Computed values

Ca2YO3 in Immm was studied in r2SCAN, where its average volume per atom equals 13.7 Å³ per atom.
Within PBEsol, V3SiC2 in P63/mmc is found to have an average volume per atom of 10.3 Å³ per atom.
In experiments on Ni12P5 (I4/m), the volume is 11.15 Å³/atom (diffraction). tetragonal Ni12P5 was studied in r2SCAN, where its average volume per atom equals 10.8 Å³ per atom.
ordered Cd0.5Zn0.5Se in I-42d was studied in r2SCAN, where its average volume per atom equals 25.6 Å³ per atom.
Y2CTe in P63/mmc was studied in r2SCAN, where its average volume per atom equals 22.4 Å³ per atom.
HgBi2 in P-3m1 was studied in r²SCAN+rVV10, where its average volume per atom equals 32.1 Å³ per atom.
Within HSE06, Pb8Ti7GeO32 in Fmm2 is found to have an average volume per atom of 11.9 Å³ per atom.
CuGePSe in Pca21 was studied in r²SCAN+rVV10, where its average volume per atom equals 20.0 Å³ per atom.
K2RuO4 in Pnma was studied in r2SCAN, where its average volume per atom equals 17.9 Å³ per atom.
Within HSE06, YSc2N3 in P-3m1 is found to have an average volume per atom of 12.4 Å³ per atom.
As measured, Mo (Im-3m) has a volume of 15.57 Å³/atom (diffraction). Within r²SCAN+rVV10, Mo in Im-3m is found to have an average volume per atom of 15.5 Å³ per atom.
USnO in P4/nmm was studied in HSE06+D3, where its average volume per atom equals 20.1 Å³ per atom.
Within r2SCAN, Rb2SiSb2 in Ibam is found to have an average volume per atom of 39.5 Å³ per atom.
Within r2SCAN, Nb2IrB2 in Pnnm is found to have an average volume per atom of 12.0 Å³ per atom.
Within r²SCAN+rVV10, La10S19 in P42/n is found to have an average volume per atom of 23.4 Å³ per atom.
In experiments on LiGe2VO6 (P21/c), the volume is 11.04 Å³/atom (diffraction). LiGe2VO6 in C2/c was studied in r²SCAN+U, where its average volume per atom equals 11.4 Å³ per atom.
TlAuTe3 in P21/m was studied in r²SCAN+rVV10, where its average volume per atom equals 31.8 Å³ per atom.
Ni16Sn15MoO48 in P1 was studied in r²SCAN+U, where its average volume per atom equals 11.1 Å³ per atom.
Zr5RuSb3 in P63/mcm was studied in r2SCAN, where its average volume per atom equals 21.4 Å³ per atom.
Within B3LYP, TlAu31S16 in R-3m is found to have an average volume per atom of 26.9 Å³ per atom.
Within r2SCAN, Cu2HgGeTeS3 in Cm is found to have an average volume per atom of 21.9 Å³ per atom.
HfIr2 in Cmmm was studied in PBEsol, where its average volume per atom equals 15.7 Å³ per atom.
Within r2SCAN, Th2CoC in Cmcm is found to have an average volume per atom of 19.8 Å³ per atom.
Ti5ZnGa3 in P63/mcm was studied in r2SCAN, where its average volume per atom equals 15.8 Å³ per atom.